Compound  Symmetry  Functional  Volume [Å³/atom]  experimental value
La3FeSn  Pm-3m  r²SCAN  28.6  -
MgPtGa  P6_3/mmc  r²SCAN  16.2  -
Pd6Ag5Ga  Immm  r²SCAN  15.8  -
Co24Pt5  I-43m  r²SCAN  11.6  -
V12Ga3As  Pmmm  r²SCAN  13.5  -
Mg3Pt4Ga4  Immm  r²SCAN  16.8  -
FrAm2Ta3O10  P4/mmm  r²SCAN  15.2  -
KLiUTe3  Cmcm  r2SCAN+rVV10  32.7  -
LiCa2NpO6  R3  r²SCAN  13.1  -
AuV2O6  Ibam  r2SCAN+U  14.8  -
ScAm2NbO7  Imma  r²SCAN  13.2  -
LaMg2Zn2Sn2  R-3m  r²SCAN  22.9  -
Rh3PdZn4  P4/mmm  r²SCAN  13.4  -
BaAg2Al  P6_3/mmc  r²SCAN  26.9  -
Hg6SnP4Cl6  P2_13  r²SCAN  25.2  volume = 24.56 Å³/atom (diffraction)
Mg3Pd3Au2  Pmmm  r²SCAN  16.1  -
TaPd5Zn  P4/mmm  r²SCAN  15.6  -
LaMg4Zn8  I4/mmm  r²SCAN  17.6  -
CsHgScSe3  Cmcm  r2SCAN+rVV10  29.1  -
Hf2NiAs  P21/m  r²SCAN  17.0  -
NiBi3  Pnma  r2SCAN+rVV10  26.1  -
Ca8As5Br  I-4  r2SCAN+rVV10  25.4  -
CaNi2(VO)2(PO4)4  Pmc2_1  r2SCAN+U  12.4  -
Zr10Ge7  P-31m  r²SCAN  19.6  -